DFT-PBE run on Fe3RhCo2 (Pmma, orthorhombic), uniaxially strained by +0.8% along [001] finished: volume = 12.2 Å³/atom
PBE+D3(BJ) run on AuInAsCl (Pmn21, orthorhombic), fixed AuInPCl cell (remark: doubtful) finished: density of states within about 0.2 eV of the Fermi level = 0.179 states/eV per atom
DFT (LDA) run on Ge2SbGaTe5 (P3m1), +3% biaxial strain in the (0001) plane, other dimensions held (remark: doubtful) finished: density of states within about 0.2 eV of the Fermi level = 0.268 states/eV per atom
MACE-MPA-0 (machine-learned potential) run on SnSi4C3Ge2 (P3m1, trigonal) (remark: without LO-TO splitting) finished: highest zone-center phonon frequency = 798 cm-1
rigid-ion Morse (force field) run on ordered Ge0.25Si0.75O2 (C2, monoclinic), -1% isotropic strain within the (001) plane finished: volume = 14.1 Å³/atom
DFT-PBEsol run on AgGaSeTe (Cc, monoclinic), +2.4% isotropic strain within the (001) plane finished: longest distance from Se to its first shell of neighbours = 2.632 Å, strain normal to the (001) plane = -3.457 %
RPBE run on ordered HfS1.5Se0.5, two-dimensional structure, +3% in-plane uniaxial strain perpendicular to the shortest lattice vector finished: electron affinity = 4.91 eV
SCAN run on LaCo2GeSi (I4mm, tetragonal) finished: density of states within about 0.2 eV of the Fermi level = 0.601 states/eV per atom
PBE0@PBE run on Na3As-type sodium antimonide finished: theoretical smallest direct gap = 1.607 eV; vs observed: band gap 1.1 eV (hexagonal, n-type photocathode)
r2SCAN+rVV10 run on HfTiSiGe (Pmm2, orthorhombic) finished: density of states within about 0.2 eV of the Fermi level = 0.454 states/eV per atom
DFT-PBEsol run on ordered Mg0.5Zn0.5O (R3m, rhombohedral), -0.8% isotropic strain within the (0001) plane finished: theoretical smallest direct gap = 1.562 eV; vs observed: Mg0.5Zn0.5O (alloy, P63mc): band gap 4.5 eV (film)
DFT-PBE run on Pb3Hf2SnO9 (P4mm) finished: hole mass (harmonic mean over directions) = 0.708 m_e
RPBE run on LiTi2O4 spinel, +0.75% isotropic strain within the (001) plane finished: density of states within about 0.4 eV of the Fermi level = 0.371 states/eV per atom, energy relative to the unstrained cell = 0.744 meV/atom, mean in-plane stress, positive in tension = 1.318 GPa
DFT-PBE run on NaMnSb4 (Pnma, orthorhombic) finished: lattice constant a = 10.31 Å, lattice constant b = 4.095 Å, lattice constant c = 16.01 Å
DFT-PBEsol run on GeSi5 (I-4m2) finished: formation energy = 0.01 eV/atom
SevenNet-l3i5 (machine-learned potential) run on Nb2Al3C4 (P63/mmc) finished: lowest optical phonon at the zone centre (negative if imaginary) = 51.16 cm⁻¹